Computed values

O₆RbW₂ (Fm3̄m), (001) biaxial strain, ε = +3%
functional: PBE
computed Eg: 0.00 eV

Ba3Ti2O7 (Fmm2), +2% biaxial strain in the (001) plane, other dimensions held
functional: PBEsol
computed Eg: 2.26 eV

AgRbS (P4/nmm), fixed RbNaS cell
functional: HSE06+D3(BJ)
computed Eg: 1.69 eV

Sn2GeTe3 (P-3m1)
functional: rSCAN
computed Eg: 0.27 eV

AuBr₂Na (R3̄m)
functional: PBEsol
computed Eg: 0.71 eV

Al₂BInN₄ (P3m1)
functional: B3LYP
computed Eg: 2.83 eV

Co4AgCu3 (I4/mmm), +2.4% uniaxial strain along [001]
functional: optB86b-vdW
computed Eg: 0.00 eV

double perovskite MgO₆Sr₂W (I4/m), (001) biaxial strain, ε = -1.2%
functional: LDA
computed Eg: 2.93 eV
observed: unstrained MgO6Sr2W (I4/m): optical gap = 3.6 eV (at room temperature, from the onset of optical absorption)

PbPdF4 (I4/mcm)
functional: PBEsol
computed Eg: 0.82 eV

AlH₄Tl (I4/mcm), (001) biaxial strain, ε = +1.5%
functional: HSE06
computed Eg: 0.74 eV

Pb3Si5Ge8 (Pmm2), on the lattice of Sn3Si5Ge8
functional: PW91
computed Eg: 0.00 eV

AgORb (P4/nmm), fixed RbKO cell
functional: PBE0@PBE
computed Eg: 2.20 eV

CN₂Nb₄Ta₂ (C2)
functional: PBE
computed Eg: 0.00 eV

Te₃V₂ (R3̄), fixed Cr₂Te₃ cell
functional: PBE
computed Eg: 0.00 eV

O₅Ta₂ (Cmmm)
functional: HSE06@PBE
computed Eg: 3.98 eV
observed: O5Ta2 (orthorhombic): band gap = 4.1 eV

Al₅GaN₆ (P31m), (112̄0) biaxial strain, ε = -1%
functional: PBEsol+D3
computed Eg: 3.77 eV

SnS (Fm-3m), on the lattice of SnSe
functional: PBEsol
computed Eg: 0.00 eV
observed: unstrained SnS (orthorhombic (GeS-type, Pnma)): band gap = 1.16 eV (single crystal, 20 K, x-polarised optical absorption)

C₃Hf₂W₂ (R3̄m)
functional: PBE
computed Eg: 0.00 eV

BNaO₂ (P2₁/c)
functional: WC
computed Eg: 4.54 eV

ordered Sc₀.₅In₀.₅N (R3̄m), (0001) biaxial strain, ε = -0.8%
functional: HSEsol
computed Eg: 2.98 eV

ordered Sc₀.₅Al₀.₅N (P3m1)
functional: GW (G₀W₀@PBE)
computed Eg: 4.08 eV

wurtzite BeO (P63mc)
functional: GW (G₀W₀@PBE)
computed Eg: 10.19 eV
observed: band gap = 10.6 eV

cubic Br₃CsGe (Pm3̄m), at 0.5 GPa
functional: PBE+D3
computed Eg: 0.58 eV

Al2AsSb (R3m), +0.8% biaxial strain in the (10-10) plane
functional: HSE06@PBE
computed Eg: 0.88 eV